Comparing methods with experiment: volume

AuSO4 (Pbca): calculated: HSE06+D3 14.61 Å³/atom; r2SCAN+rVV10 14.41 Å³/atom | lab: 14.71 Å³/atom (diffraction)
C18H14N8 (P-1): calculated: r2SCAN+rVV10 9.67 Å³/atom | lab: 10.39 Å³/atom (294 K, diffraction)
C4H10BClN2O (P-1): calculated: r2SCAN+rVV10 9.46 Å³/atom | lab: 10.04 Å³/atom (173 K, diffraction)
Dy2OS2 (Pnma): calculated: r²SCAN 19.83 Å³/atom | lab: 19.77 Å³/atom (diffraction)